tetragonal SrPtGe3 (I4mm, tetragonal)
functional: PBEsol
cell length a: 4.482 Å
unit-cell parameter c: 10.10 Å
density: 8.200 g/cm^3
average distance from each atom to its closest neighbor: 2.649 Å
closest atom–atom distance: 2.460 Å
experiment: a = 4.486, c = 10.136 Å (X-ray powder diffraction)

rock-salt HfN (Fm-3m), P substituting for N, 1 in 16
functional: PBE
substitutional energy: 3.26 eV